DFT results

When unstrained Si3N4 (P31c) is measured, the volume is 10.49 Å³/atom (diffraction). According to DFT-PBEsol, alpha-Si3N4 (ε_biax = -1% in the (0001) plane) has a volume of 10.5 Å³/atom.

At the DFT-PBE level, CsKH6GeO6 (R3) shows a volume of 11.8 Å³/atom.

At the RPBE level, inverse perovskite Ba3PbO (ε_biax = -0.8% in the (001) plane) shows an energy relative to the unstrained cell of 0.885 meV/atom and a mean in-plane stress, positive in tension of -0.520 GPa.

According to rSCAN, Y4P2Se3 (P-6m2) (lattice parameters set to Y4P2S3 values) has a calculated band gap of 0.00 eV.

At the DFT-HSE06 level, cubic HfV2O7 (Pa-3) shows a calculated smallest direct gap of 4.093 eV.

According to DFT-PBE, CaCu3Ti4O12 (Im-3) (+1.5% biaxial strain in the (001) plane, other dimensions held) has a net magnetic moment of 0.15 μB/atom.

Measurements on Ag3BO3 (R-3c) find a volume of 13.59 Å³/atom (diffraction). At the DFT-PBE level, Ag3BO3 (R-3c) shows a volume of 14.4 Å³/atom.

According to PET-OMat-S (machine-learned potential), SnSi5C6 (P3m1) (-3% biaxial strain in the (0001) plane) has a volume of 10.8 Å³/atom.

According to DFT (LDA), LiCu3O2 (R-3m) has a volume of 11.8 Å³/atom.

At the PET-OMat-S (machine-learned potential) level, SnGe3 (P6_3mc) (uniaxial strain ε = +3% along [0001]) shows a volume of 27.6 Å³/atom.

At the DFT-PBEsol level, ScInN2 (P3m1) (remark: without LO-TO splitting) shows a highest zone-center phonon frequency of 560 cm-1.

When LiBr (NaCl structure, Fm-3m) is measured, the density is 3.464 g/cm³. According to DFT-PBEsol, LiBr (F-43m) has a density of 2.946 g/cm³, a mean distance to the nearest neighbour of 2.514 Å, a lattice constant a of 5.807 Å and a shortest distance from Li to another atom of 2.514 Å.

At the DFT-PBE level, In4BAl3N8 (Cm) shows a density of 5.441 g/cm³, a mean distance to the nearest neighbour of 1.892 Å, a lattice constant a of 22.14 Å, a lattice constant b of 3.312 Å, a lattice constant c of 5.700 Å and a β of the conventional cell of 104.5 °.

According to DFT-PBE, HfNi2Si2 (I4/mmm) (external pressure of 9 GPa) has a lattice constant a of 3.686 Å, a lattice constant c of 9.585 Å, a density of 8.978 g/cm³, a mean distance to the nearest neighbour of 2.356 Å, a shortest distance from Ni to its first shell of neighbours of 2.235 Å and a longest distance from Ni to its first shell of neighbours of 2.235 Å.

According to DFT-PBEsol, wurtzite SiGe has a shear modulus (Hill average) of 55.95 GPa, a Young's modulus (Hill average) of 136.7 GPa and an energy relative to the P3m1 structure of 10.78 meV/atom.

According to DFT-PBE, PdPt3Ge4 (Pm) has a density of states within about 0.2 eV of the Fermi level of 0.271 states/eV per atom.

At the DFT-PBE level, In3GaO6 (R3) ([0001], [11-20] shear strain component = +3.6%) shows an energy relative to the unstrained cell of 2.948 meV/atom and a shear stress of 2.092 GPa.

According to DFT-PBE, YAl2BN4 (Pm) has a volume of 11.2 Å³/atom.

According to rev-vdW-DF2, WCr3O12 (Pm) has a volume of 12.0 Å³/atom.

According to DFT-r2SCAN, an isolated sheet of PdNb2S3Se3 (biaxial in-plane strain ε = +2.4%) (remark: doubtful) has a work function of 5.56 eV.

According to revPBE, CdHgSSe (R3m) (ε_biax = -2% in the (0001) plane) has an energy relative to the unstrained cell of 6.221 meV/atom and a mean in-plane stress, positive in tension of -1.801 GPa.

At the DFT-PBE level, a sheet of MoReSe4 shows a work function of 4.30 eV.

According to DFT-PBE, ScCuOTe (Pmm2) has a lowest optical phonon at the zone centre (negative if imaginary) of 46.94 cm⁻¹.

According to DFT-PBE, Mn2NiGaAl4 (Pmmm) has a net magnetic moment of 0.60 μB/atom.

Measurements on Nb6C5 (C2/m) find a = 5.447, b = 9.435, c = 5.447 Å (diffraction, on the paper's own axes). At the DFT-PBE level, monoclinic Nb6C5 shows a lattice constant a of 5.495 Å, a lattice constant b of 9.491 Å, a lattice constant c of 5.481 Å, a density of 7.618 g/cm³, a mean distance to the nearest neighbour of 2.147 Å and a β of the conventional cell of 109.7 °.

According to DFT-PBE, Na2FBr (R-3m) has a calculated smallest direct gap of 3.118 eV.

At the PET-MAD-S 1.6 (machine-learned potential) level, B2 AlRu (lattice parameters set to TiRu values) shows a longitudinal speed of sound in a polycrystal of 5.768 km/s, a transverse speed of sound in a polycrystal of 3.229 km/s and an elastic Debye temperature of 438.6 K.

According to DFT-PBEsol, SrEuMg4Sb4 (P2/m) has a volume of 29.0 Å³/atom.

Measurements on LaCuOSe (P4/nmm) find a volume of 18.19 Å³/atom (diffraction). According to DFT-PBEsol, LaCuOSe (P4/nmm) has a volume of 17.4 Å³/atom.

According to DFT-r2SCAN, MgCd4O5 (R3m) has a hole mass (harmonic mean over directions) of 0.343 m_e.

According to LAK, MnFe3 (P4/mmm) has a net magnetic moment of 2.82 μB/atom.

At the DFT-r2SCAN level, thortveitite-type Zn2V2O7 (-3.6% uniaxial deformation along [100], cell otherwise fixed) shows a mean distance to the nearest neighbour of 1.762 Å, a shortest distance from V to its first shell of neighbours of 1.698 Å and a longest distance from V to its first shell of neighbours of 1.756 Å.